First-principles data

## BiCo3O8 [R-3m, no. 166], at 20 GPa
r2SCAN results
length of lattice vector a: 5.265 Å
c-axis lattice parameter: 15.11 Å
mass density: 7.057 g/cc
mean distance to the closest neighbouring atom: 1.864 Å
⟨d_NN⟩ (Bi site, 6-fold coordination): 2.110 Å

## ε-Fe2N-type tungsten hemicarbide, +1% biaxial strain in the (11-20) plane
r2SCAN results
length of lattice vector a: 5.264 Å
c-axis lattice parameter: 4.796 Å
mass density: 16.59 g/cc
mean distance to the closest neighbouring atom: 2.107 Å
shortest C–neighbor distance in the first coordination shell: 2.096 Å
d_max from C to its first coordination shell: 2.133 Å
expt.: unstrained W2C (phase not stated): density = 17.15 g/cm³ (given as specific gravity); unstrained W2C (ε-Fe2N type, P-31m): a = 5.184, c = 4.721 Å (powder, quenched from 2370-2670 K, neutron diffraction)

## C10H24Cu2N4O8 [P-1, no. 2], at 8 GPa
r2SCAN+D3(BJ) results
remark: not the ground state
length of lattice vector a: 5.601 Å
c-axis lattice parameter: 7.550 Å
mass density: 2.345 g/cc
mean distance to the closest neighbouring atom: 1.174 Å
shortest O–neighbor distance in the first coordination shell: 1.223 Å
d_max from O to its first coordination shell: 1.409 Å

## Pd12WMg3 [P4/mmm, no. 123], at 3 GPa
r2SCAN results
length of lattice vector a: 3.890 Å
c-axis lattice parameter: 15.73 Å
mass density: 10.70 g/cc
mean distance to the closest neighbouring atom: 2.728 Å
shortest W–neighbor distance in the first coordination shell: 2.704 Å
d_max from W to its first coordination shell: 2.751 Å

## wurtzite-derived Mg2PN3, -2.4% biaxial strain in the (100) plane
HSE06 results
length of lattice vector a: 9.874 Å
b-axis length: 5.506 Å
c-axis lattice parameter: 4.580 Å
mass density: 3.244 g/cc
mean distance to the closest neighbouring atom: 1.764 Å
shortest N–neighbor distance in the first coordination shell: 1.609 Å
expt.: Mg2PN3 (Cmc21): a = 9.705 Å (powder X-ray diffraction, on the paper's own axes)

## TiW2Al5 [P4/mmm]
r2SCAN results
length of lattice vector a: 3.869 Å
c-axis lattice parameter: 8.097 Å
mass density: 7.543 g/cc
mean distance to the closest neighbouring atom: 2.735 Å
shortest Ti–neighbor distance in the first coordination shell: 2.735 Å
d_max from Ti to its first coordination shell: 2.802 Å

## InHf2N [R3m, no. 160]
r2SCAN results
length of lattice vector a: 3.222 Å
c-axis lattice parameter: 22.26 Å
mass density: 12.09 g/cc
mean distance to the closest neighbouring atom: 2.447 Å

## SnHgAg2S2Te2 [C2, no. 5]
r2SCAN results
length of lattice vector a: 13.76 Å
b-axis length: 6.087 Å
c-axis lattice parameter: 6.091 Å
mass density: 6.145 g/cc
mean distance to the closest neighbouring atom: 2.576 Å
cell angle beta (conventional cell): 115.2 °

## ordered Sc0.2Al0.4Ga0.4N [I-4m2, no. 119], -1% biaxial strain in the (001) plane
HSE06 results
length of lattice vector a: 3.160 Å
c-axis lattice parameter: 22.91 Å
mass density: 4.477 g/cc
mean distance to the closest neighbouring atom: 1.931 Å
shortest Sc–neighbor distance in the first coordination shell: 2.064 Å
d_max from Sc to its first coordination shell: 2.064 Å

## C6H12N2PdS4 [P-1]
HSE06+D3 results
length of lattice vector a: 6.465 Å
b-axis length: 7.048 Å
c-axis lattice parameter: 7.584 Å
mass density: 2.015 g/cc
mean distance to the closest neighbouring atom: 1.274 Å
shortest Pd–neighbor distance in the first coordination shell: 2.311 Å
expt.: a = 6.482, b = 7.034, c = 7.68 Å (295 K, X-ray diffraction, on the paper's own axes)

## AgCdY10 [I4/mmm, no. 139]
r2SCAN results
length of lattice vector a: 5.102 Å
c-axis lattice parameter: 28.24 Å
mass density: 5.012 g/cc
mean distance to the closest neighbouring atom: 3.390 Å

## Al2InScCu4S4Se4 [C2, no. 5], +2% biaxial strain in the (100) plane
r2SCAN results
length of lattice vector a: 7.719 Å
b-axis length: 11.37 Å
c-axis lattice parameter: 7.911 Å
mass density: 4.362 g/cc
mean distance to the closest neighbouring atom: 2.353 Å
shortest Al–neighbor distance in the first coordination shell: 2.296 Å

## uranium diantimonide [P4/nmm, no. 129]
PBEsol results
length of lattice vector a: 4.250 Å
c-axis lattice parameter: 8.506 Å
mass density: 10.41 g/cc
mean distance to the closest neighbouring atom: 3.048 Å
expt.: a = 4.272, c = 8.741 Å (Cu2Sb type), density = 10.04 g/cm³ (tetragonal)

## GaCrCo2O6 [R3, no. 146], -1.6% biaxial strain in the (0001) plane
PBEsol results
length of lattice vector a: 4.779 Å
c-axis lattice parameter: 13.39 Å
mass density: 6.311 g/cc
mean distance to the closest neighbouring atom: 1.892 Å
shortest Cr–neighbor distance in the first coordination shell: 1.911 Å
d_max from Cr to its first coordination shell: 1.958 Å

## SnInMgSb [P4mm, no. 99]
r2SCAN results
length of lattice vector a: 3.363 Å
mass density: 6.114 g/cc
mean distance to the closest neighbouring atom: 3.178 Å
shortest Mg–neighbor distance in the first coordination shell: 3.093 Å
d_max from Mg to its first coordination shell: 3.363 Å

## Co8Ir3Fe3 [Cmmm, no. 65], -3% uniaxial strain along [010]
PBEsol results
length of lattice vector a: 3.636 Å
b-axis length: 24.08 Å
c-axis lattice parameter: 3.608 Å
mass density: 12.78 g/cc
mean distance to the closest neighbouring atom: 2.447 Å
shortest Ir–neighbor distance in the first coordination shell: 2.505 Å

## Ru3PtAl4 [R-3m]
r2SCAN results
length of lattice vector a: 4.228 Å
c-axis lattice parameter: 20.74 Å
mass density: 9.407 g/cc
mean distance to the closest neighbouring atom: 2.554 Å

## NiPrP [P6_3/mmc, no. 194]
PBE results
length of lattice vector a: 3.979 Å
c-axis lattice parameter: 16.36 Å

## C4O2Se4 [P2_1/c, no. 14], -0.75% biaxial strain in the (010) plane
HSE06+D3 results
length of lattice vector a: 4.163 Å
b-axis length: 12.25 Å
c-axis lattice parameter: 7.965 Å
mass density: 3.255 g/cc
mean distance to the closest neighbouring atom: 1.500 Å
shortest O–neighbor distance in the first coordination shell: 1.202 Å

## fluorite-type plumbic oxide, at 3 GPa
r2SCAN results
length of lattice vector a: 5.299 Å
mass density: 10.68 g/cc
mean distance to the closest neighbouring atom: 2.294 Å
shortest O–neighbor distance in the first coordination shell: 2.294 Å
d_max from O to its first coordination shell: 2.294 Å
volume change: -1.748 %
expt.: PbO2 (fluorite, Fm-3m) at ambient pressure: a = 5.349 Å; PbO2 (β, P42/mnm) at ambient pressure: density = 9.375 g/cm³ (single crystal)

## PtSn3S6Se2 [P3m1, no. 156]
r2SCAN+D3(BJ) results
length of lattice vector a: 3.669 Å
c-axis lattice parameter: 23.48 Å
mass density: 5.470 g/cc
mean distance to the closest neighbouring atom: 2.549 Å

## C8H6N2S6 [P21/c], at 1 GPa
r2SCAN+D3(BJ) results
length of lattice vector a: 3.844 Å
b-axis length: 9.771 Å
c-axis lattice parameter: 14.73 Å
mass density: 1.945 g/cc
mean distance to the closest neighbouring atom: 1.351 Å
shortest C–neighbor distance in the first coordination shell: 1.084 Å
expt.: C8H6N2S6 (P21/c): a = 4.046, b = 9.986, c = 14.858 Å (single crystal, 150 K, single-crystal X-ray diffraction, on the paper's own axes)

## BaSrTi2O6 [Pmm2]
PBEsol results
length of lattice vector a: 3.928 Å
b-axis length: 7.852 Å
c-axis lattice parameter: 3.967 Å
mass density: 5.656 g/cc
mean distance to the closest neighbouring atom: 2.079 Å

## Sn3SeTe2 [I4/mmm, no. 139], +1.5% uniaxial strain along [001]
r2SCAN results
length of lattice vector a: 4.427 Å
c-axis lattice parameter: 19.03 Å
mass density: 6.149 g/cc
mean distance to the closest neighbouring atom: 3.085 Å
shortest Sn–neighbor distance in the first coordination shell: 3.036 Å
d_max from Sn to its first coordination shell: 3.284 Å

## Pd3Pt2CoMn2 [Amm2, no. 38]
PBEsol results
length of lattice vector a: 3.804 Å
b-axis length: 7.724 Å
c-axis lattice parameter: 7.558 Å
mass density: 13.14 g/cc
mean distance to the closest neighbouring atom: 2.638 Å
shortest Pd–neighbor distance in the first coordination shell: 2.616 Å

## stannous telluride [Pnma, no. 62]
r2SCAN+rVV10 results
length of lattice vector a: 12.26 Å
b-axis length: 4.426 Å
c-axis lattice parameter: 4.776 Å
mass density: 6.315 g/cc
mean distance to the closest neighbouring atom: 2.952 Å
shortest Te–neighbor distance in the first coordination shell: 2.952 Å
expt.: SnTe (cubic, Fm-3m): density = 6.445 g/cm³ (298 K)

## InAuNi [Imma, no. 74]
r2SCAN results
length of lattice vector a: 5.541 Å
b-axis length: 6.645 Å
c-axis lattice parameter: 5.981 Å
mass density: 11.18 g/cc
mean distance to the closest neighbouring atom: 2.629 Å
shortest Au–neighbor distance in the first coordination shell: 2.629 Å

## PtNiMo2 [Pmm2, no. 25], at 2 GPa
r2SCAN results
length of lattice vector a: 2.681 Å
b-axis length: 4.345 Å
c-axis lattice parameter: 4.818 Å
mass density: 13.18 g/cc
mean distance to the closest neighbouring atom: 2.669 Å
shortest Mo–neighbor distance in the first coordination shell: 2.673 Å

## InNiZrLi [P4/nmm, no. 129]
r2SCAN results
length of lattice vector a: 4.652 Å
c-axis lattice parameter: 6.266 Å
mass density: 6.653 g/cc
mean distance to the closest neighbouring atom: 2.684 Å

## ζ-V4C3
r2SCAN results
length of lattice vector a: 2.908 Å
c-axis lattice parameter: 27.86 Å
mass density: 5.854 g/cc
mean distance to the closest neighbouring atom: 2.028 Å
expt.: a = 2.917, c = 27.83 Å (laitakarite type)

## BiPd6Ca [Cmmm, no. 65]
PBEsol results
length of lattice vector a: 5.736 Å
b-axis length: 17.26 Å
c-axis lattice parameter: 8.051 Å
mass density: 11.10 g/cc
mean distance to the closest neighbouring atom: 2.836 Å

## Co3RuNi4Si4 [P-1]
r2SCAN results
length of lattice vector a: 6.282 Å
b-axis length: 6.284 Å
c-axis lattice parameter: 7.871 Å
mass density: 7.946 g/cc
mean distance to the closest neighbouring atom: 2.283 Å
shortest Si–neighbor distance in the first coordination shell: 2.241 Å